Q: What does r2SCAN give for Y2Al3Si in Pmm2, no. 25?
A: The occupation n_4d per Y atom is 2.2, the occupied Y 4d band centre relative to E_F is -2.07 eV, the occupation n_3p per Al atom is 2.3, the occupied Al 3p band centre relative to E_F is -2.94 eV, the occupation n_3p per Si atom is 3.1 and the occupied Si 3p band centre relative to E_F is -3.28 eV.

Q: What does r2SCAN give for MgPt2Ga in I4/mmm?
A: The spectral reflectance R(λ) at 450 nm is 48 %, the spectral reflectance R(λ) at 550 nm is 49 %, the spectral reflectance R(λ) at 633 nm is 61 % and the spectral reflectance R(λ) at 650 nm is 62 %.

Task: estimate the r2SCAN+U+rVV10 result for KCaTiCl6 in C2/c, no. 15.
Answer: minimum titanium–chlorine bond distance d_min 2.43 Å, minimum calcium–chlorine bond distance d_min 2.71 Å and minimum potassium–chlorine bond distance d_min 3.07 Å

Q: What does r2SCAN+rVV10 give for Rb3ScU2Se6 in C2/m, no. 12?
A: The minimum scandium–selenium bond distance d_min is 2.78 Å, the minimum uranium–selenium bond distance d_min is 2.95 Å and the minimum rubidium–selenium bond distance d_min is 3.37 Å.

Q: What does r2SCAN give for MgAuGa in P-62m?
A: The abs. cross section per particle volume (small sphere in water, 400–700 nm) is 14 μm²/μm³ and the abs. cross section per particle volume (small sphere in water, 700–1350 nm) is 3.2 μm²/μm³.

Task: estimate the r2SCAN+U result for FrLiWO4 in I-4, no. 82.
Answer: hole eff. mass (ab plane) 5.1 m_e and hole effective mass along [001] 5.7 m_e

Q: What does r2SCAN give for MnRh2Ir5 in I4/mmm, no. 139?
A: The shortest Ir–Ir bond length is 2.70 Å, the minimum manganese–iridium bond distance d_min is 2.70 Å and the shortest Rh–Rh bond length is 2.70 Å.

Task: estimate the r2SCAN result for AgInGa2 in C2/m, no. 12.
Answer: occupation n_4d per Ag atom 9.7, occupied Ag 4d band centre relative to E_F -5.54 eV, occupation n_5s per In atom 1.1, occupied In 5s band centre relative to E_F -5.26 eV, occupation n_5p per In atom 1.9 and occupied In 5p band centre relative to E_F -3.79 eV

Q: What does r2SCAN shifted to the HSE06 gap give for Na3AgHf2Se6 in C2/m, no. 12?
A: The long-wavelength limit of the optical refractive index n_∞ is 2.63, the electronic dielectric constant is 6.91, the optical constant n at 589 nm is 3.01, the Δn(λ → ∞) is 0.250, the Δn(589 nm) is 0.492 and the direct absorption edge (α = 1 μm⁻¹) is 2.33 eV.

Q: What does r2SCAN+U give for Li5CrBr2Cl6 in Cmmm, no. 65?
A: The electron effective mass m_n* (density of states) is 6.2 m_e, the effective density of states at the conduction band edge at 300 K is 3.9e+20 per cm³, the splitting between the lowest CB and the next like-spin CB is 0.00 eV, the opposite-spin CB edge relative to the overall CB minimum is 1.40 eV, the hole effective mass m_p* is 1.9 m_e and the m_h* (DOS) is 2.4 m_e.

Measurements on C9H10O4 (P1) find a volume of 9.19 Å³/atom (293 K, diffraction).
Q: What does r2SCAN+rVV10 give for C9H10O4 in P1, no. 1?
A: The volume is 8.5 Å³/atom.

Q: What does r2SCAN give for VPd5Pt6 in Cmmm?
A: The average QTAIM charge of V is 1.46 e, the average QTAIM charge of Pd is 0.05 e and the average QTAIM charge of Pt is -0.29 e.

Task: estimate the r2SCAN result for Th2CoSi2 in C2/m, no. 12.
Answer: bare plasma frequency ω_pl 1.74 eV, √⟨v_F²⟩ 1.78 ×10⁵ m/s, bulk resistivity × electron mean free path 32.2 ×10⁻¹⁶ Ω m², min. plasma freq. 1.53 eV, maximum plasma energy ħω_p 1.94 eV and ρ_0λ along the best axis 26.0 ×10⁻¹⁶ Ω m²

Q: What does r2SCAN+U give for BiMn2O6 in P-31m, no. 162?
A: The average volume of bismuth atoms by Bader partitioning is 15.0 Å3, the average volume of manganese atoms by Bader partitioning is 6.5 Å3 and the average volume of oxygen atoms by Bader partitioning is 12.0 Å3.

Task: estimate the r2SCAN result for La2PdPt in Amm2, no. 38.
Answer: average volume of lanthanum atoms by Bader partitioning 22.6 Å3, average volume of palladium atoms by Bader partitioning 26.9 Å3 and average volume of platinum atoms by Bader partitioning 29.7 Å3

Task: estimate the r2SCAN result for Nb6CoRu5 in C2/m.
Answer: theoretical E_g 0.00 eV

Task: estimate the r2SCAN result for Ta3Ru5 in Cmmm, no. 65.
Answer: absorptive part of the interband relative permittivity at 0.5 eV 53, absorptive part of the interband relative permittivity at 0.75 eV 38, absorptive part of the interband relative permittivity at 1 eV 36, absorptive part of the interband relative permittivity at 1.25 eV 34, absorptive part of the interband relative permittivity at 1.5 eV 30 and absorptive part of the interband relative permittivity at 2 eV 27

Task: estimate the r2SCAN shifted to the HSE06 gap result for TlCd(NO2)3 in R3.
Answer: refractive index at 589 nm (E ⊥ c) 1.87 and n_c(589 nm) 1.88

Task: estimate the r2SCAN result for LuCo6Ge6 in P6/mmm, no. 191.
Answer: ρ 9.39 g/cm3

Task: estimate the r2SCAN+rVV10 result for La4SnTe3 in I4/mmm, no. 139.
Answer: occupation n_5d per La atom 2.1, occupied La 5d band centre relative to E_F -2.79 eV, occupation n_4f per La atom 0.2, occupied La 4f band centre relative to E_F -1.97 eV, occupation n_5s per Sn atom 1.4 and occupied Sn 5s band centre relative to E_F -7.01 eV

Task: estimate the r2SCAN result for Li4AuTl3 in P4/mmm, no. 123.
Answer: spectral reflectance R(λ) at 450 nm 85 %, spectral reflectance R(λ) at 550 nm 80 %, spectral reflectance R(λ) at 633 nm 82 % and spectral reflectance R(λ) at 650 nm 84 %

Q: What does r2SCAN give for ScRu2Sn in P4/mmm, no. 123?
A: The absorptive part of the interband relative permittivity at 3 eV is 13 and the absorptive part of the interband relative permittivity at 5 eV is 13.

Q: What does HSE06 give for Rb4HBr2Cl in P2/m?
A: The theoretical minimum direct band gap is 4.84 eV and the theoretical electronic band gap E_g with SOC included is 4.68 eV.

Task: estimate the r2SCAN result for Ni2PdS4 in Fd-3m, no. 227.
Answer: magnetic polarization J 0.026 T and spin polarization at the Fermi level 39 %